DFT results

| Crystal | Symmetry | Case | Functional | Remark | Largest spin moment on one atom [μB] | experiment |
|---|---|---|---|---|---|---|
| ferroelectric LiNbO3 | R3c | Sb substituting for Li, 1 in 8 | LDA | - | 0.001 | - |
| Fe2Nb2O7 (010) surface | C2/m | 8.1 Å film | PBEsol | - | 3.388 | - |
| RbCaVCl6 | P312 | - | HLE17 | - | 1.987 | - |
| CdMn2Br6 | P-31m | - | r2SCAN+rVV10 | - | 4.613 | - |
| perovskite NdScO3 | - | - | mTASK | - | 2.868 | ordered moment = 2.07 μB (for Nd, 0.5 K, powder neutron diffraction) |
| SnZnCrSe4 | Imma | - | HSE03 | - | 3.376 | - |
| Mo3VSe4Te4 | P3m1 | - | LDA | doubtful: the moment doesn't fit the electron count, so bands are partly filled on this k-mesh | 0.739 | - |
| Fe2TlSnO6 | R3 | Co substituting for Fe (site 2 of 2), 1 in 8 | HSE06 | - | 4.085 | - |
| scheelite GdNbO4 (101) surface | - | 14.2 Å film | HISS | - | 6.944 | - |
| CuRhF6 | R-3 | - | PBEsol | - | 0.775 | - |
| Cd18SnSe17 | R3m | - | r2SCAN+D3(BJ)-ATM | - | 0.501 | - |
| Li2ReBr6 | P-31m | sheet, 2 layers | PBEsol | not the ground state | 2.538 | - |